DFT results

At the r2SCAN+rVV10 level, CoLuC in P42/mmc shows a volume per atom of 14.1 Å³/atom. At the HSE06 level, ordered Ba0.5Sr0.5O in P63/mmc shows a volume per atom of 18.7 Å³/atom. At the r2SCAN+rVV10 level, CuCaSbAs in P4/nmm shows a volume per atom of 21.6 Å³/atom. At the r2SCAN level, CuCa2 in Pnma shows a volume per atom of 30.6 Å³/atom. At the optB86b-vdW level, InBr in P4/nmm shows a volume per atom of 30.7 Å³/atom. Experimentally, InBr (Cmcm) has a volume of 32.67 Å³/atom (diffraction). According to r2SCAN, rhombohedral NaAsF6 has a volume per atom of 13.6 Å³/atom. According to r2SCAN, NaPbP in R3m has a volume per atom of 27.5 Å³/atom. According to r2SCAN, Hg3Nb3O9Se in I-42d has a volume per atom of 14.2 Å³/atom. According to r2SCAN, Ta2TiC2 in P-3m1 has a volume per atom of 12.5 Å³/atom. According to r2SCAN+rVV10, VLi2OF5 in Imm2 has a volume per atom of 12.8 Å³/atom. According to PBEsol, NbRb2O3F in Cm has a volume per atom of 16.4 Å³/atom. According to vdW-DF-cx, K3As in P63/mmc has a volume per atom of 36.8 Å³/atom. Experimentally, it has a volume of 36.99 Å³/atom (diffraction). According to r2SCAN+rVV10, Ge3(BO3)2 in R-3c has a volume per atom of 13.2 Å³/atom. According to optB86b-vdW, Ge3As4 in I-42m has a volume per atom of 23.3 Å³/atom. At the r2SCAN level, W2TbLiO8 in P1 shows a volume per atom of 12.2 Å³/atom. According to r2SCAN+rVV10, ordered K1.5NaLi0.5Sb in P63/mmc has a volume per atom of 35.5 Å³/atom.